Computed values

| Formula | Symmetry | Case | experiment | Method | Remark | Result |
|---|---|---|---|---|---|---|
| Ba2LaRuO6 | P-1 | - | ordered moment 1.96 μB (powder, for Ru, neutron diffraction) | GGA-PBEsol | doubtful: differences from other cells or methods may come from unequal k-meshes, smearings or other settings | highest spin magnetic moment among all atomic sites 1.498 Bohr magnetons |
| C3H5AuClN | P21/m | at 0.5 GPa | - | HLE17 | - | calculated electronic band gap 4.10 eV |
| tetragonal intermetallic MnAu14Sn | P4/mmm | - | - | r²SCAN | - | calculated electronic band gap 0.00 eV |
| tetragonal HfSnO4 (hafnium tin oxide) | P-4m2 | under 3 GPa | - | HSE06 | - | calculated electronic band gap 3.37 eV |